CsSbTeO6 [P312] by DFT (r2SCAN) → shear elastic modulus 25 GPa, Young's modulus 66 GPa
Ag1 Mg2 [Pnma, orthorhombic] by DFT (PBE) → shear elastic modulus 20 GPa, Young's modulus 53 GPa
Cs1 Ho3 Te5 [Pnma, orthorhombic] by r²SCAN+rVV10 → shear elastic modulus 16 GPa, Young's modulus 40 GPa
Al1 Cu1 Mg1 [Cmcm, orthorhombic] by DFT (r2SCAN) → shear elastic modulus 57.5 GPa, Young's modulus 143 GPa
Hf3 Sn1 [Pm-3m, cubic] by DFT (r2SCAN) → shear elastic modulus 58 GPa, Young's modulus 149 GPa
Ge1 O6 Sr1 Te1 [P312, trigonal] by DFT (r2SCAN) → shear elastic modulus 56 GPa, Young's modulus 144 GPa
Br1 C1 N2 Sc1 [Pmma, orthorhombic] by DFT (r2SCAN) → shear elastic modulus 26 GPa, Young's modulus 62 GPa
KCd4As3 [R-3m] by DFT (r2SCAN) → shear elastic modulus 21 GPa, Young's modulus 54 GPa
B2 Na1 O4 Rb1 [P2_1/m, monoclinic] by r²SCAN+rVV10 → shear elastic modulus 15 GPa, Young's modulus 41 GPa
MoN (molybdenum mononitride) [P-6m2, hexagonal] by DFT (r2SCAN) → shear elastic modulus 207.9 GPa, Young's modulus 525 GPa [experimental value: MoN (P63mc): shear modulus 190 GPa (ultrasonic sound velocities)]
CoOsBe [Imma] by DFT (r2SCAN) → shear elastic modulus 178.3 GPa, Young's modulus 448 GPa
B2 O6 Sr1 Ti1 [P-31c, trigonal] by DFT (r2SCAN) → shear elastic modulus 50 GPa
C1 Mn3 Zn1 [Pm-3m, cubic] by DFT (r2SCAN) → shear elastic modulus 92.5 GPa, Young's modulus 221 GPa
Ba1 Be2 N2 [I4/mcm, tetragonal] by DFT (r2SCAN) → shear elastic modulus 64 GPa, Young's modulus 159 GPa
Li2CN2 (dilithium cyanamide) [I4/mmm, tetragonal] by DFT (r2SCAN) → shear elastic modulus 15.4 GPa, Young's modulus 42 GPa
PdAsP [P213] by DFT (r2SCAN) → shear elastic modulus 82 GPa, Young's modulus 205 GPa
Sn1 Ti2 [P6_3/mmc, hexagonal] by DFT (r2SCAN) → shear elastic modulus 67 GPa, Young's modulus 170 GPa
orthorhombic AISe by r²SCAN+rVV10 → shear elastic modulus 12 GPa, Young's modulus 34 GPa
Cr3Ge [Pm-3n] by DFT (r2SCAN) → shear elastic modulus 105 GPa, Young's modulus 214 GPa
Al2 O8 P1 V1 [Amm2, orthorhombic] by r²SCAN+U → shear elastic modulus 78 GPa, Young's modulus 191 GPa
LiAcSi [P63/mmc] by DFT (r2SCAN) → shear elastic modulus 40.2 GPa, Young's modulus 96 GPa
N3 P1 Si1 [Cc, monoclinic] by DFT (r2SCAN) → shear elastic modulus 117 GPa, Young's modulus 277 GPa
B4 Co11 Pr3 [P6/mmm, hexagonal] by DFT (PBE) → shear elastic modulus 74 GPa, Young's modulus 193 GPa
Fe1 Ta2 [Fddd, orthorhombic] by DFT (PBE) → shear elastic modulus 51 GPa, Young's modulus 143 GPa
Au1 Sb1 Yb1 [F-43m, cubic] by DFT (r2SCAN) → shear elastic modulus 26 GPa, Young's modulus 69 GPa
monoclinic dirubidium molybdate by r²SCAN+rVV10 → shear elastic modulus 10 GPa, Young's modulus 28 GPa
TiAl3-type HfGa3 by DFT (r2SCAN) → shear elastic modulus 83 GPa, Young's modulus 200 GPa
Bi5 La3 Ti1 [P6_3/mcm, hexagonal] by r²SCAN+rVV10 → shear elastic modulus 32 GPa, Young's modulus 81 GPa
RbVO3 (rubidium metavanadate) [Pbcm, orthorhombic] by r²SCAN+rVV10 → shear elastic modulus 16 GPa, Young's modulus 41 GPa
Cr1 Cs2 F5 [P4/mmm, tetragonal] by r²SCAN+U → shear elastic modulus 15.9 GPa, Young's modulus 40 GPa
Eu1 H3 Pt1 [Pm-3m, cubic] by DFT (r2SCAN) → shear elastic modulus 41 GPa, Young's modulus 109 GPa
Al1 B2 O6 Sc1 [C2/c, monoclinic] by DFT (r2SCAN) → shear elastic modulus 159 GPa, Young's modulus 389 GPa